| Formula | Symmetry | Case | Theory | Remark | Result | experiment |
|---|---|---|---|---|---|---|
| As1 Ga4 P2 Sb1 | I-4, No. 82 | - | DFT (LDA) | - | hole effective mass (harmonic mean over directions) 0.124 m₀; Hill-averaged shear modulus GH 47.21 GPa; Young's modulus E in the Hill approximation 117.2 GPa; highest Γ-point phonon frequency of the simulation cell 367.3 cm-1; mixing energy relative to Ga2PAs and Ga2PSb in the I-42d structure 11.27 meV/atom; νH 0.241 | - |
| Pb1 Sb2 Sn1 | R3m, No. 160 | - | DFT (LDA) | - | length of lattice vector a 4.106 angstrom; lattice parameter c 23.80 angstrom; density ρ 8.166 g/cc; mean distance to the closest neighbouring atom 3.058 angstrom; minimum interatomic distance 3.034 angstrom | - |
| O4 Si1 Sn1 | P-421m, No. 113 | (100) facet, 4.5 Å thick film | DFT-PBE | doubtful: it includes the strain energy of another functional's geometry | surface energy per unit area 0.49 J/m2 | - |
| Mo1 Si1 Zr1 | Fmmm, No. 69 | neutral V_Zr, 24-atom supercell, elemental reference states | DFT-PBE | - | E_f 1.76 eV | - |
| InBi | - | (100) film, about 10 Å thick | PBEsol+D3(BJ) | - | electron work function 4.03 eV | - |
| Ba2 Hf1 O12 Sr2 Zr3 | P-1, No. 2 | - | DFT-PBE | - | me* 0.60 m₀ | - |
| Ga4 In1 Sb5 | R3m, No. 160 | (11-20) facet, 6.7 Å thick film | DFT (r2SCAN) | doubtful: it includes the strain energy of another functional's geometry | surface energy per unit area 0.53 J/m2 | - |
| As2 Ga3 P1 | Imm2, No. 44 | (010) facet, 6.0 Å thick film | DFT-PBE | - | surface energy per unit area 0.62 J/m2 | - |
| Hg1 S2 Se2 Zn3 | Amm2, No. 38 | Sb_S (next to 4 Zn), with 25% antimony | DFT-PBEsol | - | length of lattice vector a 4.070 angstrom; unit-cell edge length b 8.088 angstrom; lattice parameter c 11.25 angstrom; ⟨dNN⟩ (dopant site, 4-fold coordination) 2.554 angstrom; change in cell volume per atom 4.341 % | - |
| NaNbO3 | R3c | - | DFT-PBE | - | theoretical band-gap energy 2.68 eV | NaNbO3 (Pbcm): optical gap 3.5 eV (at an unstated temperature, by electron energy-loss spectroscopy, on a polycrystal) |
| S1 Sb2 Se1 Te1 | Pm, No. 6 | two-dimensional structure, 2-layer stack | HSE06@PBE | - | theoretical Eg (direct) 0.761 eV | - |
| O6 Sn1 Sr2 Zr1 | I4/m, No. 87 | (100) facet, 5.8 Å thick film | HSE06@PBE | - | electron affinity 2.09 eV | - |
| cubic K2SiF6 | - | neutral V_F, simulation box of 36 atoms | PBE+D3 | - | theoretical widest DOS gap near the Fermi level EF 4.800 eV; theoretical energy gap between occupied and unoccupied states 1.624 eV | undoped K2SiF6 (Fm-3m): optical gap 9.6 eV (powder, 7.3 K, exciton peak in synchrotron VUV luminescence excitation spectrum) |
| O2 Sn1 | P3121, No. 152 | (0001) facet, 8.3 Å thick film | HSE06+D3(BJ) | - | theoretical band-gap energy 3.41 eV | bulk O2 Sn1 (rutile, P42/mnm): band gap 3.8 eV (powder, UV-vis-NIR diffuse reflectance) |
| Co2 Fe1 Sn3 | Pmma, No. 51 | Ge_Sn (next to 2 Co and 4 Fe), with 8.33% germanium | DFT-PBE | - | density of states N(E) averaged over approximately EF ± 0.4 eV 0.868 states/eV per atom; spin polarisation near the Fermi level -25.58 %; total magnetization of the cell 5.636 μB; maximum local spin moment 1.667 μB | - |
| Ta1 Te4 | P4/mcc, No. 124 | (110) facet, 9.2 Å thick film | DFT (r2SCAN) | doubtful: it includes the strain energy of another functional's geometry | surface energy per unit area 0.17 J/m2 | - |
| AlF3 | Pm-3m | neutral Al vacancy, 32-atom cell, Al-rich | DFT-PBEsol | - | E_f 17.98 eV | - |
| Ge1 Si5 Sn2 | Cm, No. 8 | neutral V_Sn (site 3 of 4), simulation box of 48 atoms | DFT-PBE | - | theoretical energy gap between occupied and unoccupied states 0.000 eV | - |
| Cd2Hg3ZnTe6 | Cm | (010) surface, 13.5 Å film | DFT (r2SCAN) | - | electron affinity 3.92 eV | - |
| Ge3 Si5 Zr4 | Cm, No. 8 | - | PW91 | - | cell volume per atom 17.6 Å³ per atom | - |
| Al8 Mo3 | C2/m, No. 12 | - | DFT (LDA) | - | density of states N(E) averaged over approximately EF ± 0.4 eV 0.205 states/eV per atom | - |
| B2 NiAl | Pm-3m | (110) surface, 10.2 Å film | DFT (LDA) | - | density of states N(E) averaged over approximately EF ± 0.2 eV 0.505 states/eV per atom | - |
| rock-salt TiC | - | (001) facet, 8.7 Å thick film | DFT-PBE | - | surface energy per unit area 1.65 J/m2 | TiC (Fm-3m): mean surface energy 1.19 J/m² (polycrystal) |
| S1 Se1 Sn1 | Imma, No. 74 | (110) facet, 5.3 Å thick film | DFT-PBEsol | - | electron affinity 4.70 eV | - |
| sulvanite Cu3NbS4 | - | P_S, with 6.25% phosphorus | DFT-PBEsol | - | length of lattice vector a 5.413 angstrom; ⟨dNN⟩ (dopant site, 4-fold coordination) 2.320 angstrom; change in cell volume per atom 0.017 % | - |
| S4 Se2 Te1 Zn7 | R3m, No. 160 | Ga_Zn (site 5 of 7), 1/21 substitution | PET-OMat-S (machine-learned potential) | - | substitution energy 0.92 eV | - |
| zinc-blende InP | F-43m | - | DFT (r2SCAN) | - | length of lattice vector a 5.905 angstrom | a = 5.87 Å (300 K) |
| MgInAlO4 | R3m | Zn substituting for Al, 1 in 4 | RPBE | doubtful: a missing or small moment may come from starting with too little spin, or none | total magnetization of the cell 0.000 μB; maximum local spin moment 0.000 μB | - |
| TaMoN2 | P63/mmc | (11-20) surface, 4.4 Å film | DFT-PBE | - | density of states N(E) averaged over approximately EF ± 0.2 eV 0.805 states/eV per atom | - |
| Ni1 Si1 | Pmmn, No. 59 | (100) facet, 17.7 Å thick film | r²SCAN+rVV10 | - | electron work function 4.94 eV | Ni1 Si1 (Pnma): work function 4.7 eV |
| Hf1 S4 Zr1 | P21/m, No. 11 | two-dimensional structure, 1L | PBE+D3(BJ) | - | ΔHf -1.58 eV atom⁻¹ | - |
| Al2 As5 Ga2 In1 | Cm, No. 8 | - | DFT (LDA) | - | ΔHf -0.36 eV atom⁻¹ | - |